Formula & Symmetry & Method & Calculated VBM–CBM gap [eV] & observed \\
\hline
Ca$_4$Li$_3$Zn$_5$ & P-6m2 & DFT (r2SCAN) & 0.0 & - \\
WXe2Cl6 & Fm-3m & hybrid DFT (HSE06) & 2.7 & - \\
BrSTa & R3m & optB86b-vdW & 0.6 & - \\
BrSSb & Pnma & hybrid DFT (HSE06) & 2.4 & band gap 2.22 eV \\